{"compound": "Li6PAs", "space_group": "P-6m2", "system": "+4.5% biaxial strain in the (10-10) plane", "method": "HSE06@PBE", "calculated bandgap [eV]": 1.25}
{"compound": "monoclinic GaAl2AsSb2", "space_group": "Pm, monoclinic", "system": "+2.25% shear strain between [010] and [100]", "method": "GW (G0W0@PBEsol)", "calculated bandgap [eV]": 0.97}
{"compound": "orthorhombic MgTiGeO5", "space_group": "Amm2, orthorhombic", "system": "+4.5% biaxial strain in the (100) plane", "method": "GLLB-SC", "calculated bandgap [eV]": 4.24}
{"compound": "Nb", "method": "LDA+SOC", "calculated bandgap [eV]": 0.00, "observed": "band gap = 0 eV (a metal, no gap)"}
{"compound": "α-WO3", "space_group": "P4/nmm, tetragonal", "method": "HSE06@PBE", "calculated bandgap [eV]": 2.18, "observed": "WO3 (phase not stated): band gap = 2.6 eV (direct)"}
{"compound": "hexagonal HfVN2", "space_group": "P-6m2, hexagonal", "method": "DFT-PBEsol", "calculated bandgap [eV]": 0.00}
{"compound": "Cs2SnCl6", "space_group": "I4/mmm", "method": "PBE0", "calculated bandgap [eV]": 4.70, "observed": "Cs2SnCl6 (vacancy-ordered double perovskite, Fm-3m): band gap = 3.9 eV"}
{"compound": "tetragonal ordered Rb0.5K0.5NbO3", "space_group": "P4/mmm, tetragonal", "system": "+1.6% uniaxial strain along [001]", "method": "B3LYP", "calculated bandgap [eV]": 3.10}
{"compound": "Ru2CoPtSi8", "space_group": "R3m", "method": "DFT-PBE", "calculated bandgap [eV]": 0.00}
{"compound": "Li2SnF6", "space_group": "P-31m", "method": "GW (G0W0@PBE)", "calculated bandgap [eV]": 8.85}
{"compound": "tetragonal PtS", "system": "+1.5% biaxial strain in the (100) plane", "method": "GW (G0W0@PBE)", "calculated bandgap [eV]": 0.99, "observed": "unstrained PtS (P42/mmc): band gap = 0.64 eV (thermal gap)"}
{"compound": "monoclinic ordered LuGa0.5Al0.5O3", "space_group": "C2/m, monoclinic", "method": "DFT (LDA)", "calculated bandgap [eV]": 3.81}
{"compound": "rhombohedral YInGa2O6", "space_group": "R32, rhombohedral", "method": "HSE06@PBE", "calculated bandgap [eV]": 3.54}
{"compound": "hexagonal ordered W0.5Mo0.5SSe", "space_group": "P-6m2, hexagonal", "system": "+1.5% biaxial strain in the (0001) plane", "method": "DFT-PBEsol", "calculated bandgap [eV]": 0.30, "observed": "W0.5Mo0.5SSe (alloy, P63/mmc): optical gap = 1.74 eV (nanostructure, UV-Vis absorbance)"}
{"compound": "clinopyroxene MgGeO3", "space_group": "C2/c", "system": "+2.4% uniaxial strain along [001]", "method": "HSE06@PBE", "calculated bandgap [eV]": 4.41, "observed": "unstrained MgGeO3 (Pbca): optical gap = 5.68 eV (polycrystal, 295 K, diffuse reflectance)"}
{"compound": "tetragonal MnFeCo", "space_group": "I4mm, tetragonal", "system": "-1% uniaxial strain along [110]", "method": "DFT-PBEsol", "remark": "doubtful", "calculated bandgap [eV]": 0.00}